crystal; space group; system; theory; remark; result; lab value
LiFe6Ge6; P6/mmm; (10-10) surface; DFT (r2SCAN); -; γ_surf 1.37 J/m2; -
SrPdGe3; I4mm; -; the RPA on formation and cohesion (on r2SCAN's orbitals); -; "RPA atomization energy per atom 3.85 eV atom⁻¹; RPA formation energy -0.511 eV atom⁻¹"; -
CsSrH3; Pm-3m; -; hybrid DFT (HSE06); -; calculated direct gap E_g^dir 3.85 eV; -
half-Heusler TaCoSn; F-43m; -; DFT (r2SCAN); -; "calculated density 11.48 g/cc; decomposition energy (negative if stable) -110 meV per atom; cohesive energy 5.56 eV atom⁻¹"; -
BaBe2N2; I4/mcm; -; hybrid DFT (HSE06); -; calculated direct gap E_g^dir 2.40 eV; -
ZnTa2N4; Fd-3m; (310) surface; DFT (r2SCAN); -; γ_surf 1.76 J/m2; -
SrAg9Al2; I41/amd; -; hybrid DFT (HSE06); -; calculated band-gap energy 0.00 eV; -
CeCoSi3; I4mm; -; DFT (r2SCAN); -; "modulus of rigidity (G) 77.1 GPa; Young's modulus of elasticity 190 GPa"; -
CaNbO4; P21/c; -; DFT (r2SCAN); -; heat of formation -2.87 eV atom⁻¹; -
BaGdZn2Ge2; P63/mmc; -; DFT (r2SCAN); -; "modulus of rigidity (G) 45.4 GPa; Young's modulus of elasticity 110 GPa"; -
ScTi9N9; P-1; -; PBEsol+DMFT at 600 K, paramagnetic; -; "DFT+DMFT mass enhancement factor 1.18; linear specific-heat coefficient γ (DMFT, per f.u.) 22.8 mJ/(mol K²); instantaneous local moment from dynamical mean-field theory 1.466 μB; local magnetic moment at long times in dynamical mean-field theory 0.11 μB; energy gap from paramagnetic DMFT 0.0 eV"; -
K2Ta3Cl9; C2/m; -; hybrid DFT (HSE06); -; calculated band-gap energy 1.91 eV; -
YReFe11; Imm2; (013) surface; DFT (r2SCAN); -; γ_surf 2.35 J/m2; -
ordered Ba1.5Sr0.5SnO3; P-3m1; -; G0W0 with the Bethe-Salpeter equation (from r2SCAN); estimated for the indirect exciton, with the direct one at 3.36 eV; calculated G0W0+BSE optical gap 2.97 eV; -
Fe2TiAl; Fm-3m; -; PBEsol+DMFT at 600 K with a fixed double counting; -; "proportion of states on the magnetic ions at the poorer edge of the DMFT band gap, defined as 0 if the gap is absent or set by a broad band 0.00 %; DMFT average long-lived local moment per Fe atom 0.46 μB"; -
ordered ZnSe0.8S0.2; R3m; -; hybrid DFT (HSE06); -; "calculated direct gap E_g^dir 2.45 eV; calculated band-gap energy (incl. SOC) 2.32 eV"; ZnSe0.8S0.2 (P63mc): band gap = 2.84 eV (nanostructure, UV-vis absorption edge)
Sm2WN4; Fddd; -; G0W0 from r2SCAN, before the exciton; 4f levels left out; calculated fundamental gap from G0W0 without electron–hole interaction 2.36 eV; -
MnCo5Ga2; P4/mmm; (113) surface; DFT (r2SCAN); -; γ_surf 2.22 J/m2; -
zinc blende AlAs; -; -; hybrid DFT (HSE06); -; heat of formation -0.61 eV atom⁻¹; formation enthalpy = -27.8 kcal/mol, or -0.603 eV/atom (298 K)
Sc3Al5O12; Ia-3d; -; G0W0 from r2SCAN; -; "minimum over k of E_c(k) − E_v(k) in r2SCAN-based G0W0 7.05 eV; smallest vertical gap minus band gap by single-shot GW on r2SCAN orbitals 0.04 eV"; -
beta-AgGaO2; -; (100) surface; DFT (r2SCAN); -; γ_surf 0.99 J/m2; -
Si2N3H; Cmc21; -; r2SCAN+rVV10; -; ε(0) 6.6; -
MoPt2-type VPt2; Immm; -; DFT (r2SCAN); -; compression modulus 240 GPa; -
TeSe2; C2; -; r2SCAN+rVV10; -; "modulus of rigidity (G) 13 GPa; Young's modulus of elasticity 34 GPa"; -